formula; symmetry; system; experiment; functional; remark; result
KCrGe3O8; P-1; -; -; r²SCAN; -; maximum site-projected spin moment 2.870 Bohr magnetons
N₃NbTa₂; #187; -1.6% [1-100] uniaxial strain; -; PBE; -; volume per atom 10.8 Å3/atom
InB2Sb3; Fmm2; -; -; r2SCAN+rVV10; -; density of electronic states g(E) within roughly 0.2 eV on either side of the Fermi level 0.147 states/eV per atom
HfO₆Pb₂Ti; #99; +1% [001] uniaxial strain, lateral dimensions fixed; -; PBEsol; -; "strain energy per atom 0.399 meV/atom; applied uniaxial stress (σ > 0 for tension) 1.346 GPa"
Al₃IrMn₃Sn; #187; -; -; MACE-MPA-0 (machine-learned potential); -; "Hill-averaged shear modulus G_H 45.11 GPa; E_Hill 118.0 GPa; second-order elastic constant C11 180.7 GPa; second-order elastic constant C12 67.40 GPa; second-order elastic constant C13 63.38 GPa; second-order elastic constant C33 169.9 GPa"
ordered Si₀.₅Ge₀.₅; #119; -1.6% biaxial strain parallel to (001); -; Tersoff (force field); -; "strain energy per atom 5.209 meV/atom; mean in-plane stress σ_∥ (positive = tensile) -2.480 GPa"
Pb₃S₂SnTe₂; #123; -; -; HSE06; -; calculated minimum direct energy gap 0.183 eV
CoGeNiSi; #6; -; -; PBEsol; -; density of electronic states g(E) within roughly 0.2 eV on either side of the Fermi level 0.362 states/eV per atom
Ir₂O₆PbSr; #187; -; -; LAK; -; density of electronic states g(E) within roughly 0.2 eV on either side of the Fermi level 0.462 states/eV per atom
CuO; -; two-dimensional (2D) nanosheet; -; WC; -; density of electronic states g(E) within roughly 0.4 eV on either side of the Fermi level 0.478 states/eV per atom
As₂Ga₆PSb₃; #157; -; -; PBE; -; density of electronic states g(E) within roughly 0.4 eV on either side of the Fermi level 0.061 states/eV per atom
AlN; P63/mmc; -; AlN (wurtzite, P63mc): Debye temperature 1150 K; PET-OMat-S+D3(BJ) (machine-learned potential); -; Debye temperature (elastic) 1107 K
MoNb; #65; -3% biaxial strain parallel to (001); -; LDA; -; "density of electronic states g(E) within roughly 0.2 eV on either side of the Fermi level 0.582 states/eV per atom; average Fermi velocity 8.021 10⁵ m/s; strain energy per atom 34.65 meV/atom; mean in-plane stress σ_∥ (positive = tensile) -11.58 GPa"
Bi₄CaMgMn₂; #25; -; -; PET-OMat-S (machine-learned potential); -; E_form -0.03 eV/atom
FePt₃; #12; -; FePt3 (disordered fcc, Fm-3m): saturation moment per atom 1 μB (disordered by cold working, low temperature); WC; -; magnetic moment per atom 0.94 Bohr magnetons per atom
BiSb₇; #160; -; -; r2SCAN+D3(BJ); -; lowest optical-branch frequency at the BZ center (negative for an imaginary mode) 41.35 cm-1
ordered Hf₀.₅Zr₀.₅O₂; #115; (001) biaxial strain, ε_∥ = +3.6%, ε_⊥ = 0; -; MACE-MPA-0+D3(BJ) (machine-learned potential); without LO-TO splitting; highest phonon wavenumber at q = 0 (without LO–TO splitting) 596 cm-1
Ca₂HfO₆Ru; #12; -; -; SevenNet-0 (machine-learned potential); -; compression modulus 159 GPa
clinopyroxene GeMgO₃; #15; +1.2% [001] uniaxial strain; -; PBE; -; harmonic average of the effective mass of holes over crystal directions 2.067 mₑ
Co₂GePt₂Si; #187; -; -; LDA; -; magnetic moment per atom 0.12 Bohr magnetons per atom
BiLa₂Sb₃; #39; (001) biaxial strain, ε_∥ = -3%, ε_⊥ = 0; -; PBEsol; -; "mean distance to the closest neighbouring atom 3.064 Å; minimum first-shell distance around La 3.171 Å; first-shell La bond distance (max.) 3.426 Å"
O₃SrTi; #99; at p = 1.5 GPa; O3SrTi (cubic perovskite, Pm-3m) at ambient pressure: highest zone-centre phonon 546 cm⁻¹ (earlier experimental reports); PBEsol; without LO-TO splitting; highest phonon wavenumber at q = 0 (without LO–TO splitting) 546 cm-1
Al₂GaInO₈Zn₂; #6; -; -; LDA; -; calculated minimum direct energy gap 1.768 eV
Pb₃S₇Zr₂; #139; -; -; PBEsol; -; E_form -0.88 eV/atom
KLaTi2O6; Pmm2; -; -; PBE; -; volume per atom 12.3 Å3/atom
Co₂Cu; #12; -; -; PBEsol; -; volume per atom 10.7 Å3/atom
CO₈Sn₃; #5; -; -; PBEsol; -; "calculated density 5.547 g cm⁻³; mean distance to the closest neighbouring atom 1.763 Å; cell parameter a 5.904 Å; b-axis lattice constant 5.713 Å; length of lattice vector c 8.811 Å; angle β between the conventional lattice vectors a and c 91.69 deg"
BiNaO₃; #161; space group Cc before optimization; -; PBEsol; -; energy difference ΔE with respect to the R-3c phase -7.22 meV/atom
Li₄NaRb₃S₄; #215; -; -; PBE; -; volume per atom 27.3 Å3/atom
GeS₄Sb₂; #166; +0.5% biaxial strain parallel to (0001); -; r2SCAN+rVV10; -; volume per atom 22.7 Å3/atom
cubic CaTiO3; Pm-3m; -; CaTiO3 (perovskite, orthorhombic, Pnma): formation enthalpy -1661 kJ/mol (298 K); optB86b-vdW; -; E_form -3.35 eV/atom
MoNa₂O₆Si; #148; -; -; LAK; doubtful; harmonic average of the effective mass of holes over crystal directions 1.664 mₑ